Calculated properties

compound & symmetry & system & functional & result & lab value \\
\hline
intermetallic CoNi3 & Cmmm & -2% (001) biaxial strain & DFT (r2SCAN) & net magnetization 1.0 Bohr magnetons per atom & unstrained CoNi3 (alloy, Fm-3m): saturation moment per atom 0.9625 μB (magnetic induction) \\
CsCl-type ruthenium monoaluminide & - & -1% (001) biaxial strain & DFT-PBEsol & density of states within about 0.2 eV of the Fermi energy 0.776 states/eV per atom; mean Fermi velocity ⟨v_F⟩ 5.654 10⁵ m/s; total energy per atom referenced to zero strain 2.842 meV/atom; avg. in-plane stress (+ = tension) -3.430 GPa & - \\
magnesium tin arsenide (MgSnAs2) & R3m & -3% [0001] uniaxial strain & DFT-PBEsol & average lateral strain 0.669 % & - \\
V2Se3Te & P3m1 & - & DFT-PBE & density of states within about 0.4 eV of the Fermi energy 0.617 states/eV per atom; near-E_F spin polarization -5.24 %; largest on-site spin moment 0.729 Bohr magnetons & - \\
Zr2CoNiIn & Cmmm & +1.5% biaxial strain in the (001) plane, other dimensions held & vdW-DF2 & density of states within about 0.2 eV of the Fermi energy 0.676 states/eV per atom & - \\
carbon dioxide (CO2) & P6_222 & - & DFT-PBEsol & lowest zone-centre optic mode frequency (negative when imaginary) -244.7 cm⁻¹ & - \\
cesium gold copper oxide (Cs2AuCuO4) & Amm2 & - & LDA+U & lowest zone-centre optic mode frequency (negative when imaginary) 56.64 cm⁻¹ & - \\
yttrium titanium oxide (YTiO3) & R3c & - & SevenNet-l3i5 (machine-learned potential) & G_VRH 49.25 GPa; isotropic Young's modulus in the Voigt–Reuss–Hill (VRH) scheme 132.3 GPa; elastic stiffness coefficient c11 250.8 GPa; elastic stiffness coefficient c12 144.3 GPa; elastic stiffness coefficient c13 104.2 GPa; elastic stiffness coefficient c33 144.3 GPa & - \\